Formula, Space group, Method, Remark, net magnetization [Bohr magnetons per atom], expt.
hexagonal ScV6Ge6, "P6/mmm, #191", DFT-r2SCAN, -, 0.0, -
orthorhombic Ca3VN3, "Cmcm, #63", DFT-PBE, -, 0.0, -
tetragonal tungsten(IV) oxydichloride, "P42/mnm, #136", r2SCAN+U, the magnetic order is undecided, 0.5, -
monoclinic Hf3GeO8, "P2/c, #13", DFT-HSE06, -, 0.0, -
cubic CuCr2Se4, "Fd-3m, #227", DFT-PBE, -, 0.7, "saturation moment per atom = 0.7186 μB (4.2 K, magnetometry)"
Lu4B2O9, P1, DFT-PBE, -, 0.0, -
trigonal samarium sesquioxide, "P-3m1, #164", DFT-PBE, 4f moments left out, 0.0, -
orthorhombic KAgPdO2, "Cmcm, #63", DFT-HSE06, -, 0.0, -